Computed values

[r2SCAN+U] Ruddlesden–Popper La4Co3O10 [P21/c, No. 14]: density ρ = 7.04 g/cm3, signed distance to the hull of all other phases (positive above) = -2 meV atom⁻¹, total DOS at the Fermi energy = 0.07 per eV per atom
[r²SCAN] CuMn2S4 [Fd-3m, No. 227]: net magnetic moment μ = 1.00 μB per atom
[r2SCAN+D4] Si4H11Cl3 [P1, No. 1]: net magnetic moment μ = 0.00 μB per atom
[r²SCAN] LiGaMo2O8 [P-1, No. 2]: density ρ = 4.22 g/cm3, signed distance to the hull of all other phases (positive above) = -5 meV atom⁻¹, cohesive energy (E_coh) = 5.36 eV/atom; vs measured: LiGaMo2O8 (phase not stated): density 4.13 g/cm³ (single crystal)
[r²SCAN] HfVAl [Cm, No. 8]: total DOS at the Fermi energy = 0.69 per eV per atom
[r²SCAN] SrAuAl2Si [I4mm]: net magnetic moment μ = 0.00 μB per atom
[r²SCAN] ferroelectric perovskite CdTiO3 [Pna21, No. 33]: bulk elastic modulus = 169 GPa; vs measured: CdTiO3 (perovskite, Pnma): bulk modulus 212 GPa (isotropic aggregate)
[r²SCAN] KNbF6 [Fm-3m]: volume per atom = 23.6 A^3/atom; vs measured: KNbF6 (P-4c2): volume 16.85 Å³/atom (diffraction)